{"compound": "barium silver sulfide BaAg2S2", "space_group": "P-3m1", "method": "HSEsol", "calculated Eg^dir [eV]": 1.863}
{"compound": "ordered Ga0.5Al0.5N", "space_group": "P3m1", "method": "HSE06", "calculated Eg^dir [eV]": 4.111}
{"compound": "rock-salt BaSe", "space_group": "Fm-3m", "system": "+3.6% uniaxial strain along [111]", "experimental value": "unstrained BaSe (NaCl type, Fm-3m): band gap 3.42 eV (single crystal, 2 K, indirect, X conduction band to Gamma valence band)", "method": "GW (G₀W₀@PBE)", "calculated electronic band gap [eV]": 3.06}
{"compound": "La2Au2MgSn", "space_group": "P3m1", "method": "PBE", "ΔHf [eV/atom]": -0.70}
{"compound": "ordered PbS0.5Se0.5", "space_group": "R-3m", "method": "PBEsol", "G_VRH [GPa]": 31.78, "E_VRH [GPa]": 80.34, "elastic tensor component C11 [GPa]": 97.11, "elastic tensor component C12 [GPa]": 28.52, "elastic tensor component C13 [GPa]": 44.42, "elastic tensor component C33 [GPa]": 81.63}
{"compound": "paraelectric antimony sulphoiodide", "system": "+1.2% uniaxial strain along [010]", "experimental value": "unstrained SbSI (Pnma): band gap 1.88 eV", "method": "HSE06@PBE", "calculated electronic band gap [eV]": 2.27}
{"compound": "InB4AlN6", "space_group": "P3m1", "method": "PET-OMat-S (machine-learned potential)", "minimum optical phonon frequency ω_min at the Γ point (imaginary modes negative) [cm^-1]": 122.4}
{"compound": "GaAl3PAs3", "space_group": "R3m", "system": "-1% biaxial strain in the (0001) plane", "method": "PBE", "εzz (z normal to the (0001) plane) [%]": 0.484}
{"compound": "ZrSSe", "space_group": "P3m1", "experimental value": "ZrSSe (P-3m1): band gap 1.46 eV (single crystal, n-type, approximate)", "method": "HSEsol", "calculated electronic band gap [eV]": 1.05}
{"compound": "β-silver orthovanadate", "method": "r2SCAN", "me* [m₀]": 0.67}
{"compound": "B2 PtMn", "space_group": "Pm-3m", "experimental value": "PtMn (tetragonal, P4/mmm): ordered moment 4.3 μB (for Mn, 290 K)", "method": "PBEsol", "remark": "not the ground state", "elastic tensor component C11 [GPa]": 131.5, "elastic tensor component C12 [GPa]": 212.8, "elastic tensor component C44 [GPa]": 111.2, "maximum local spin moment [μB]": 3.811}
{"compound": "WGeO4", "space_group": "F-43m", "system": "at 1.5 GPa", "method": "HSE06", "calculated Eg^dir [eV]": 3.933}
{"compound": "Ni-Ag-Sn compound Ni3Ag3Sn2", "space_group": "Pm", "system": "+0.8% uniaxial strain along [100]", "method": "PBEsol", "first-shell Ni bond distance (max.) [angstrom]": 3.013, "mean lateral strain ε_lat [%]": -0.259}
{"compound": "scheelite hafnium germanate", "system": "+1.5% uniaxial strain along [110]", "method": "SevenNet-0 (machine-learned potential)", "minimum optical phonon frequency ω_min at the Γ point (imaginary modes negative) [cm^-1]": 122.0}
{"compound": "Hf-Ru compound Hf3Ru2", "space_group": "P6_3/m", "method": "PET-MAD-S 1.6 (machine-learned potential)", "G_VRH [GPa]": 31.24, "E_VRH [GPa]": 87.34, "elastic tensor component C11 [GPa]": 176.1, "elastic tensor component C12 [GPa]": 129.1, "elastic tensor component C13 [GPa]": 114.2, "elastic tensor component C33 [GPa]": 221.0}
{"compound": "Ta2CAl", "space_group": "R-3m", "experimental value": "Ta2CAl (211 MAX phase, P63/mmc): Poisson's ratio 0.2, longitudinal speed of sound 5350 m/s, transverse speed of sound 3.25 km/s, Debye temperature 326 K (calorimetric)", "method": "PET-MAD-S 1.6 (machine-learned potential)", "elastic tensor component C44 [GPa]": 106.0, "polycrystalline Poisson's ratio ν (Hill average)": 0.232, "polycrystalline longitudinal elastic wave velocity vl [km/s]": 5.034, "isotropic aggregate VS [km/s]": 2.973, "Debye characteristic temperature from elastic data [K]": 403.8}
{"compound": "samarium titanium aluminum oxide Sm2TiAlO6", "space_group": "P4/mmm", "system": "at 3 GPa", "method": "PBE", "magnetic moment per atom [μB per atom]": 1.10}
{"compound": "α-cristobalite germanium(IV) oxide", "experimental value": "GeO2 (rutile, P42/mnm): band gap 4.68 eV", "method": "r2SCAN0", "calculated electronic band gap [eV]": 6.27}
{"compound": "half-Heusler YNiBi", "method": "HSE06", "calculated electronic band gap [eV]": 0.33}
{"compound": "ruthenium arsenide RuAs4", "space_group": "P2_1/c", "method": "r2SCAN", "remark": "doubtful: the gap is so narrow that the bands may be inverted", "hole effective mass mh* harmonically averaged over directions [m₀]": 0.467}
{"compound": "Nb-Os-Co-Cu compound NbOsCo3Cu3", "space_group": "P-4m2", "method": "WC", "magnetic moment per atom [μB per atom]": 0.36}
{"compound": "titanium vanadium oxide TiV3O8", "space_group": "Cm", "system": "-1.2% biaxial strain in the (001) plane", "method": "r2SCAN", "atomic volume [Å3/atom]": 11.3}
{"compound": "ordered Ge0.25Si0.75O2", "space_group": "Immm", "system": "-1.5% biaxial strain in the (001) plane", "method": "PBEsol", "calculated electronic band gap [eV]": 4.09}
{"compound": "Ga4P2AsSb", "space_group": "R3m", "method": "GFN1-xTB (tight binding)", "bulk modulus B [GPa]": 62}